HoPt2 (Fd-3m) by PBE+D3 => average volume per atom 18.2 Å³ per atom; vs measured: volume 18.23 Å³/atom (diffraction)
cubic Sc2O3 by HSE06 => average volume per atom 11.8 Å³ per atom; vs measured: volume 11.80 Å³/atom (diffraction)
cubic perovskite KTaO3 by vdW-DF2 => average volume per atom 13.5 Å³ per atom; vs measured: volume 12.69 Å³/atom (298 K, diffraction)
YCl3 (No. 12) by r2SCAN => average volume per atom 32.1 Å³ per atom; vs measured: volume 31.05 Å³/atom (diffraction)
In2Te3 (No. 44), geometry: r2SCAN-rVV10 by DD-r2SCANH with spin-orbit coupling => computed smallest direct gap 1.03 eV; vs measured: In2Te3 (F-43m): smallest direct gap 1.14 eV (298 K)
strontianite (SrCO3) by PET-MAD (a learned potential that was trained on r2SCAN), at its own relaxed structure and not DFT's => average volume per atom 12.9 Å³ per atom; vs measured: volume 12.84 Å³/atom (diffraction)
Pb2Nb2O3(SeO3)4 (C2/c) by r2SCAN0 => lattice parameter a 26.506 angstrom, unit-cell edge length b 7.039 angstrom, lattice constant c 7.665 angstrom, lattice angle β 94.53 °
rock-salt BaSe by LAK => computed band-gap energy 2.54 eV; vs measured: band gap 3.6 eV
tetragonal CsAuBr3 perovskite, geometry: r2SCAN-rVV10 by PBE0 => computed smallest direct gap 1.31 eV; vs measured: band gap 1.6 eV
PbCuAsS3 (No. 31) by vdW-DF2 => lattice parameter a 7.948 angstrom, unit-cell edge length b 8.550 angstrom, lattice constant c 9.301 angstrom; vs measured: a = 7.634, b = 8.076, c = 8.737 Å (diffraction, on the paper's own axes)
antifluorite Li2Se by r2SCAN => crystal cohesive energy 3.33 eV/atom; vs measured: cohesive energy 224 kcal/mol (298 K)
L12 Fe3Pt by PBE0 => lattice parameter a 3.777 angstrom; vs measured: a = 3.727 Å (Cu3Au type (L1_2))